Simulation summary

CoAgCu2Al6 in P3m1 by SevenNet-l3i5 (machine-learned potential) (remark: without LO-TO splitting) → highest zone-center phonon frequency 345 cm-1
Ga1 P1, +4.5% shear strain between [110] and [001] by DFT-r2SCAN (remark: without LO-TO splitting) → highest zone-center phonon frequency 376 cm-1; vs lab value: unstrained Ga1 P1 (F-43m): highest zone-centre phonon 366 cm⁻¹ (300 K, infrared reflectivity)
tetragonal Bi1 Ge2 Nb2 Sb1 in P4mm, tetragonal by PET-MAD-S 1.6 (machine-learned potential) (remark: without LO-TO splitting) → highest zone-center phonon frequency 233 cm-1
rhombohedral Al1 In2 N5 Sc2 in R3m, rhombohedral by MACE-MPA-0 (machine-learned potential) (remark: without LO-TO splitting) → highest zone-center phonon frequency 637 cm-1
orthorhombic Fe5 Pt1 in Cmmm, orthorhombic by EAM (force field) (remark: without LO-TO splitting) → highest zone-center phonon frequency 319 cm-1
Ir6GeAs in R-3m by PET-OMat-S (machine-learned potential) (remark: without LO-TO splitting) → highest zone-center phonon frequency 288 cm-1
zinc blende AlP, +1.12% shear strain between [110] and [001] by DFT (LDA) (remark: without LO-TO splitting) → highest zone-center phonon frequency 442 cm-1; vs lab value: unstrained AlP (zincblende, F-43m): zone-centre TO phonon 54.62 meV (300 K)
tetragonal C4 Ge1 Si5 in I-4, tetragonal, +0.5% biaxial strain in the (001) plane by DFT-PBE (remark: without LO-TO splitting) → highest zone-center phonon frequency 742 cm-1
monoclinic Cd1 Mg3 O8 Zn4 in Pm, monoclinic by DFT-PBE (remark: without LO-TO splitting) → highest zone-center phonon frequency 577 cm-1
Al1 As1, -2% biaxial strain in the (001) plane by DFT-PBE (remark: without LO-TO splitting) → highest zone-center phonon frequency 357 cm-1; vs lab value: unstrained Al1 As1 (zinc blende, F-43m): highest zone-centre phonon 363 cm⁻¹ (Raman)
cubic Br6 Cs2 Se1 in Fm-3m, cubic, +1% biaxial strain in the (001) plane by r2SCAN+D3(BJ)-ATM (remark: without LO-TO splitting) → highest zone-center phonon frequency 211 cm-1
trigonal Ga3 In1 Se4 in P3m1, trigonal, -1.2% uniaxial strain along [11-20] by PBE+D3(BJ) (remark: without LO-TO splitting) → highest zone-center phonon frequency 298 cm-1